orthorhombic Cs₂NaGaP₂ [Ibam, No. 72] / vdW-DF3-opt2 / density: 4.08 g/cc; vs measured: Cs2NaGaP2 (phase not stated): density = 4.01 g/cm³ (orthorhombic, X-ray density)
orthorhombic La₂IrPtP₂ [Imm2, No. 44], spin polarization neglected / r2SCAN / cell volume per atom: 21.0 A^3/atom
triclinic TiNbSbO₆ [P1̄, No. 2] / r2SCAN / cell volume per atom: 12.3 A^3/atom
hexagonal NaNbTe₂ [P6₃/mmc, No. 194] / r2SCAN+rVV10 / cell volume per atom: 25.1 A^3/atom
monoclinic calcium pyroniobate [Cc, No. 9] / HSE06, of the electrons alone, at long wavelengths / refractive index: 2.098 / optical birefringence: 0.016; vs measured: Ca2Nb2O7 (phase not stated): refractive index = 2.16 (single crystal, middle principal value)
pyrite-type germanium dioxide / r2SCAN / cell volume per atom: 8.6 A^3/atom; vs measured: GeO2 (P42/mnm): volume = 9.26 Å³/atom (diffraction)
RbMgH3 [Pm-3m] / r2SCAN's harmonic phonons / fixed-lattice zero-point renormalisation (ZPR) of the bandgap using r2SCAN phonons: -448 meV / band gap renormalization at 300 K (fixed lattice, r2SCAN phonons): -475 meV
cubic YMgHgCd [F4̄3m, No. 216] / r2SCAN / cell volume per atom: 22.8 A^3/atom
cubic Li₂HgPb [Fm3̄m, No. 225] / isotropic Eliashberg theory in r2SCAN / Tc (iso. Eliashberg, r2SCAN): 3.7 K
monoclinic Ta₂Te₃ [C2/m, No. 12] / r2SCAN, from the Fermi surface / mean plasma energy ħω_p: 1.72 eV
tetragonal BaPd₂Al₂ [I4/mmm, No. 139] / r2SCAN / width of the hyperbolic energy window: 0.00 eV / CIELAB chroma C*ab: 12 / CIELAB lightness: 88 / a* (+ red, − green): -3 / color coordinate b*: 11 / smallest principal plasma frequency ħω_p: 3.40 eV
orthorhombic CaNi₂Si [Cmcm, No. 63] / r2SCAN / width of the hyperbolic energy window: 0.12 eV / CIELAB chroma C*ab: 5 / CIELAB lightness: 78 / a* (+ red, − green): -2 / color coordinate b*: 5 / smallest principal plasma frequency ħω_p: 1.57 eV
tetragonal Hg₂GeSe₄ [I4̄, No. 82] / r2SCAN+rVV10 / magnetization M: 0.00 μB per atom
hexagonal RbKSe₂ [P6̄2m, No. 189] / r2SCAN+rVV10 with independent particles and HSE06's gap, where absorption reaches 1 per μm (remark: by direct transitions alone, 2.15 eV above the indirect gap) / photon energy at which the absorption coefficient reaches 1 μm⁻¹: 4.00 eV
Sc3Ru [I-42m] / r2SCAN / Fermi velocity: 1.60 10⁵ m/s
tetragonal Rb₂TeBr₂Cl₄ [I4/m, No. 87] / HSE06 / calculated min. direct gap: 3.25 eV
Cu2ZrSeS2 [Pmma] / HSE06 / calculated min. direct gap: 0.79 eV / density: 5.20 g/cc / E_hull (compound itself excluded from the hull): 44 meV/atom
monoclinic TlZnMoO₄(OH) [C2/m, No. 12] / r2SCAN+rVV10 / magnetization M: 0.00 μB per atom
rhombohedral InGa₃O₆ [R3, No. 146] / HSE06 / E_f: -1.82 eV/atom
hexagonal Ba₃BeO₃Te [P6₃/mmc, No. 194] / r2SCAN / cell volume per atom: 25.6 A^3/atom
BaCaPd [Pnma] / r2SCAN / E_f: -0.46 eV/atom
zinc oxide / r2SCAN+rVV10 / lowest optical phonon frequency at Γ: 90 cm⁻¹ / maximum phonon frequency ω_max at Γ (with NAC): 573 cm⁻¹ / mean polar phonon frequency: 397 cm⁻¹
TaO2(ClO2) [P21] / PBE / cell volume per atom: 16.8 A^3/atom
hexagonal Th₃Be₂Si₃H [P6̄2m, No. 189] / r2SCAN / magnetization M: 0.00 μB per atom
orthorhombic Na₂ZnTe₂ [Ibam, No. 72] / r2SCAN+rVV10 / cell volume per atom: 28.2 A^3/atom
trigonal GaAl₄N₅ [P3m1, No. 156] / HSE06 / calculated min. direct gap: 4.55 eV
orthorhombic BaAu [Cmcm, No. 63] / r2SCAN / density: 8.23 g/cc / E_hull (compound itself excluded from the hull): -28 meV/atom / cohesive energy: 3.52 eV/atom / D(EF): 0.74 per eV per atom
trigonal La₂PtO₂ [P3̄m1, No. 164] / r2SCAN / bulk elastic modulus: 101 GPa
tetragonal BaCdBi₂ [I4/mmm, No. 139] / r2SCAN+rVV10, from the optical spectrum / free-carrier plasma frequency ωp: 3.65 eV
monoclinic LaIO₄ [Pc, No. 7] / r2SCAN+D4 / E_f: -1.88 eV/atom
TiSeS [P-3m1] / r2SCAN+rVV10 / density: 4.24 g/cc / E_hull (compound itself excluded from the hull): -2 meV/atom / cohesive energy: 4.98 eV/atom / D(EF): 0.12 per eV per atom
monoclinic Sr₂HgUO₆ [P2₁/c, No. 14], temperature: 300 / Boltzmann equation in PET-OMat, on a structure that the potential relaxed and DFT didn't / average lattice thermal conductivity at 300 K from the Boltzmann transport equation with a machine-learned potential: 1.97 W/mK / κL along the highest-κL direction (BTE, MLIP, 300 K): 2.90 W/mK / min. principal κL (300 K, BTE, MLIP): 1.38 W/mK / ratio of maximum to minimum directional lattice thermal conductivity at 300 K from the Boltzmann transport equation with a machine learning interatomic potential: 2.10 / average lattice thermal conductivity without isotope scattering at 300 K from the Boltzmann transport equation with a machine-learned interatomic potential: 1.97 W/mK / mean relative phonon linewidth at 300 K (BTE, machine-learning potential): 3.9 %